We ran r2SCAN on orthorhombic B5Mo3Nb (space group Cmcm) and found that its mass density is 8.07 g/cc, its formation energy with respect to competing phases is 9 meV per atom and its electronic DOS g(EF) is 0.35 per eV per atom.
When GaAl2N3 (space group P61) is calculated with DD-RSH-CAM with spin-orbit coupling, the calculated bandgap is 5.4 eV. Experiment gives GaAl2N3 (alloy, P63mc) a band gap of 4.87 eV (film, optical transmittance and reflectance).
When monoclinic GdO48SbSn22 (space group Cm) is calculated with r2SCAN, the tensile modulus is 246 GPa.
We ran r2SCAN on tetragonal IrV7 (space group I4/mmm) and found that its mass density is 8.63 g/cc, its formation energy with respect to competing phases is -9 meV per atom, its crystal binding energy relative to isolated atoms is 5.29 eV atom⁻¹ and its electronic DOS g(EF) is 0.89 per eV per atom.
When triclinic O47Sb32Sn (space group P1) is calculated with r2SCANh, the volume per atom is 18 Å^3/atom.
We ran r2SCAN on Ti2MoN4 (space group Cmmm) and found that its calculated bandgap is 0.0 eV.
When the (201) surface of LaIr2Ge2 (space group P4/nmm) is calculated with r2SCAN, the surface formation energy is 1.4 J m-2.
When orthorhombic rubidium molybdate (space group Pnma) is calculated with PBEsol, the net magnetic moment μ is 0.0 μ_B/atom.
When La3O (space group R-3c) is calculated with r2SCAN, the mass density is 6.39 g/cc, the formation energy with respect to competing phases is 68 meV per atom, the crystal binding energy relative to isolated atoms is 5.12 eV atom⁻¹ and the electronic DOS g(EF) is 0.84 per eV per atom.
We ran RPBE on the (111) face of orthorhombic B2HoRu2 (space group Fddd) (slab: large) and found that its Ead of H using RPBE is -0.78 eV, its Ead of N using RPBE is -0.96 eV and its RPBE adsorption energy of H relative to that of N is 0.19 eV.
When triclinic CsSbSe2 (space group P-1) is calculated with r2SCAN+rVV10, the volume per atom is 35 Å^3/atom. In experiments on CsSbSe2 (P21/c), the volume is 35.65 Å³/atom (diffraction).
When Zn(OH)F (space group Pnma) is calculated with r2SCAN, the bulk modulus B is 94 GPa.
We ran r2SCAN+U on the (100) face of cubic Cu3Hf2O12Ta2 (space group Pn-3) and found that its surface formation energy is 1.3 J m-2.
We ran r2SCAN on rhombohedral B6HfTi2 (space group R-3m) and found that its mass density is 6.94 g/cc, its formation energy with respect to competing phases is 25 meV per atom, its crystal binding energy relative to isolated atoms is 6.95 eV atom⁻¹ and its electronic DOS g(EF) is 0.11 per eV per atom.
We ran PBEsol on rhombohedral N4NaYZr2 (space group R-3m) and found that its net magnetic moment μ is 0.0 μ_B/atom.
We ran r2SCAN+U on rhombohedral Cu31NaO48 (space group R3) and found that its formation enthalpy is -0.5 eV atom⁻¹.
When the (110) face of orthorhombic Al3As4GaGe4O24 (space group Cmm2) is calculated with HSE06, as a correction to r2SCAN+rVV10, the HSE06 depth of the valence band maximum below the vacuum level is 9.54 eV and the HSE06 electron affinity of the most stable surface is 5.76 eV.
We ran r2SCAN+rVV10 on trigonal AlNiTe2 (space group P-3m1) and found that its formation enthalpy is -0.3 eV atom⁻¹.
We ran r2SCAN on CoPt2Sn3 (space group P63/mmc) and found that its volume per atom is 19 Å^3/atom.
When the (110) face of orthorhombic InOs3Sc4 (space group Cmmm) is calculated with r2SCAN, the surface formation energy is 1.8 J m-2.
When the (10-11) surface of NbN (space group P-62m) is calculated with the study of adsorption in HSE06+D4 (starting from r2SCAN's structures), the hydrogen adsorption energy E_ads at the HSE06-D4 level is -1.04 eV.
When tetragonal As2Ge2Ir4KNi2Si2Sr2 (space group I4/mmm) is calculated with r2SCAN, the bulk modulus B is 72 GPa.
We ran r2SCAN on hexagonal IrRh (space group P-6m2) (spin polarization neglected) and found that its formation enthalpy is 0.0 eV atom⁻¹.
We ran the study of a defect (r2SCAN, against HSE06's band edges) on H at an interstitial site in monoclinic AlLaNb4O14SiSr3 (space group P2_1) and found that its formation energy of the defect with the Fermi level at mid-gap, under growth conditions that favour it is 0.24 eV.
When triclinic Ba12HgO18Pt5 (space group P-1) is calculated with HSE06, the formation enthalpy is -2.0 eV atom⁻¹.
We ran r2SCAN on Fe6GaSb3 (space group P4/mmm) and found that its elongation of the equilibrium morphology is 1, its Wulff shape flatness is 7.09, its proportion of the equilibrium particle surface occupied by the dominant facet type is 78 %, its Wulff-averaged surface energy is 0.27 J m-2, its energy of formation of a 5 nm nanocrystal is 0.162 eV atom⁻¹ and its sphericity of the equilibrium crystal shape is 0.51.
When rhombohedral InKO2 (space group R-3m) is calculated with r2SCAN, the formation enthalpy is -1.8 eV atom⁻¹.
We ran r2SCAN on orthorhombic Ba4NO13Ti6 (space group Fmm2) and found that its rigidity modulus is 83 GPa and its tensile modulus is 209 GPa.
We ran r2SCAN on Nb3Pb (space group P4/nmm) and found that its formation enthalpy is 0.1 eV atom⁻¹. Experimentally, Nb3Pb (Pm-3n) has a formation enthalpy of -0.1078 eV/atom (high-temperature direct synthesis calorimetry).
We ran r2SCAN on monoclinic Cl15Li31MnO8Se (space group Cm) and found that its volume per atom is 13 Å^3/atom.
When the (010) surface of Co18Ge17B (space group Cm) is calculated with RPBE (remark: on the Ge11B side of (010), O next to B, H to Ge), the dissociation barrier of adsorbed H2O (RPBE) is 0.10 eV, the RPBE transition-state energy for H2O dissociation is -0.30 eV and the RPBE dissociative adsorption energy of H2O (adjacent fragments) is -1.40 eV.
When hexagonal Ge3Pr3Sm2 (space group P6_3/mcm) is calculated with r2SCAN, the volume per atom is 28 Å^3/atom.